MACE-MPA-0 (machine-learned potential) run on MoCoNi (I4mm) finished: bulk modulus K = 184 GPa
PET-OMat-S (machine-learned potential) run on trigonal Co2NCl (P3m1, #156) finished: bulk modulus K = 85 GPa
DFT (r2SCAN) run on tetragonal Pb2CGe (P-4m2, #115) finished: bulk modulus K = 58 GPa
DFT (r2SCAN) run on trigonal Y2InN3 (P-3m1, #164) finished: bulk modulus K = 172 GPa
DFT (PBE) run on 3C-SiC (F-43m, #216) finished: bulk modulus K = 213 GPa; vs measured: bulk modulus 210 GPa (β (cubic))
PET-OMat-S (machine-learned potential) run on cubic Pd3Al7 (Im-3m, #229) finished: bulk modulus K = 109 GPa
revTPSS run on B2 NiAl finished: bulk modulus K = 175 GPa; vs measured: bulk modulus 158 GPa
SevenNet-l3i5+D3(BJ) (machine-learned potential) run on tetragonal CsRbF2 (P4/mmm, #123) finished: bulk modulus K = 29 GPa
DFT (LDA) run on tetragonal InGaN2 (P-4m2, #115) finished: bulk modulus K = 170 GPa
DFT (LDA) run on tetragonal Sn2GeSi (P-4m2, #115) finished: bulk modulus K = 61 GPa
PET-OMat-S (machine-learned potential) run on Fe3Co5B4 (Amm2) finished: bulk modulus K = 242 GPa
DFT (PBEsol) run on cubic Li3Ag (Fm-3m, #225) finished: bulk modulus K = 28 GPa